DFT results

BSi2P (I-42d), pressure: 4 GPa; PBEsol+D3; mean atomic volume: 14.8 Å³ per atom
HgTe (P4_2/mnm), biaxial ε_∥ = +1%, (001) plane; PBE0; mean atomic volume: 37.5 Å³ per atom; vs measured: unstrained HgTe (F-43m): volume = 33.70 Å³/atom (diffraction)
tetragonal SiS2 (I-42d); PET-MAD-S 1.6 (machine-learned potential); mean atomic volume: 22.4 Å³ per atom; vs measured: volume = 21.34 Å³/atom (diffraction)
Pb2AlNaO6 (R3); MACE-MPA-0 (machine-learned potential); mean atomic volume: 12.8 Å³ per atom
Zn2Hg2BeTe5 (R3m); PBE0-1/3; mean atomic volume: 29.8 Å³ per atom
Ba2TaO4 (I4/mmm), at 6 GPa; r2SCAN; mean atomic volume: 15.3 Å³ per atom
KSeO4 (P-1); HISS; calculated band gap: 7.11 eV
Al2Lu6O (Fm-3m); r2SCAN (remark: doubtful); frequency of the lowest Γ-point optical mode (negative values denote imaginary frequencies): 39.75 cm⁻¹
PbNi2Sc (Fm-3m); HSE06; frequency of the lowest Γ-point optical mode (negative values denote imaginary frequencies): 77.18 cm⁻¹
InAg3Zr4 (P4/mmm); HSE06 (remark: without LO-TO splitting); highest-frequency Γ mode without LO–TO splitting: 209 cm⁻¹
Pb2Se3S (R-3m); HSE06; heat of formation: 0.00 eV/atom
ZnInAsS (R3m); r2SCAN; heat of formation: -0.57 eV/atom
GaTlSSe (P6_3mc), biaxial ε_∥ = +1.2%, (0001) plane; HSE06+D3(BJ); calculated band gap: 0.77 eV
MgCdZnSe3 (R3m), on the lattice of MgCdZnS3; HSE06; average nearest-neighbor distance: 2.426 Å; average distance from the Se site to its 4 nearest neighbors: 2.454 Å
Ba3Ca (Fm-3m); PBEsol; calculated band gap: 0.00 eV
Sn4Cd2Se5Te (P3m1); SCAN (remark: doubtful: it includes the strain energy of another functional's geometry); heat of formation: -0.39 eV/atom
Ag2SrSe2 (I4/mmm); PBEsol (remark: without LO-TO splitting); highest-frequency Γ mode without LO–TO splitting: 170 cm⁻¹
Pb2BaTe3 (P-3m1); DD-RSH-CAM; calculated band gap: 1.71 eV
CsHBrI (Pm); LDA; calculated band gap: 3.66 eV
Pb3GeS4 (R-3m), cell parameters taken from Pb3SnS4; HSE06; calculated band gap: 0.84 eV
NiPtMo2 (Pmmm); PBEsol; bulk modulus: 281 GPa
CoFe2 (P-3m1), biaxial ε_∥ = -3%, (0001) plane; EAM (force field); mean atomic volume: 11.0 Å³ per atom
BiSbOS2 (P4/nmm), biaxial ε_∥ = +1.5%, (001) plane; r2SCAN+D3(BJ); unit cell dimension a: 3.949 Å; c lattice constant: 13.56 Å; density ρ: 6.455 g/cm³; average nearest-neighbor distance: 2.452 Å; shortest O–X distance (X in the first shell): 2.338 Å; largest O–ligand distance in the first coordination shell: 2.338 Å
NaFrSe (P4/nmm); r2SCAN; average high-frequency dielectric constant: 3.998; static refractive index n(0) averaged over directions: 2.000; optical birefringence (extraordinary minus ordinary): -0.008
MoZnO4 (I4_1/a); HSE06; calculated band gap: 3.11 eV; vs measured: MoZnO4 (P2/c): band gap = 3.17 eV (powder, diffuse reflectance)
Al2GaBP4 (Amm2); PBEsol (remark: doubtful); average high-frequency dielectric constant: 9.944; static refractive index n(0) averaged over directions: 3.154
In2Pt2CdMg (P-4m2); HSE06; mean atomic volume: 21.5 Å³ per atom
AgScBaSe3 (Cmcm); HSE06 (remark: without LO-TO splitting); highest-frequency Γ mode without LO–TO splitting: 229 cm⁻¹
B11 AgTi, under +1.2% shear between [100] and [001]; MACE-MPA-0 (machine-learned potential) (remark: without LO-TO splitting); highest-frequency Γ mode without LO–TO splitting: 281 cm⁻¹
CaO, pressure: 4 GPa; PBEsol; average high-frequency dielectric constant: 3.870; static refractive index n(0) averaged over directions: 1.967; optical birefringence (extraordinary minus ordinary): 0.000; vs measured: CaO (Fm-3m) at ambient pressure: electronic permittivity = 3.28 (square of refractive index, labelled sodium D line), refractive index = 1.83 (at 589.3 nm, 293 K)
ZnScAl2 (F-43m); HSE06 (remark: doubtful); average v_F: 7.489 10⁵ m/s
Ga5As4P (Imm2); MS-B86bl; hole effective mass m_h* harmonically averaged over directions: 0.112 m₀